HSE run on Sc4SiN3 [P63/mmc] finished: volume = 13.1 Å³/atom
HSE run on rhombohedral NiGe(BO3)2 [R-3] finished: volume = 8.6 Å³/atom
r²SCAN run on trigonal Sr2SiO4 [P-3m1] finished: volume = 16.4 Å³/atom
r2SCAN+rVV10 run on triclinic Pd(AsF6)2 [P-1] finished: volume = 12.2 Å³/atom
HSE run on orthorhombic perovskite YScO3 finished: volume = 12.2 Å³/atom
r²SCAN run on Sc2TeSe2 [Fddd] finished: volume = 26.4 Å³/atom
r²SCAN run on hexagonal Er-Os-Ir compound Er2Os3Ir [P63/mmc] finished: volume = 17.6 Å³/atom
r²SCAN run on Heusler ScAu2Al finished: volume = 17.6 Å³/atom
r2SCAN+U run on triclinic iron oxide FeO [P-1] finished: volume = 10.2 Å³/atom [measured: FeO (R-3m): volume 10.05 Å³/atom (10 K, diffraction)]
r²SCAN run on tetragonal Sr2AlO3F [P4/nmm] finished: volume = 13.1 Å³/atom
r²SCAN run on orthorhombic Ba2Si5N8 [Pmn21] finished: volume = 12.6 Å³/atom
r2SCAN+rVV10 run on monoclinic In-Sn-Bi compound In2SnBi2 [C2/m] finished: volume = 29.6 Å³/atom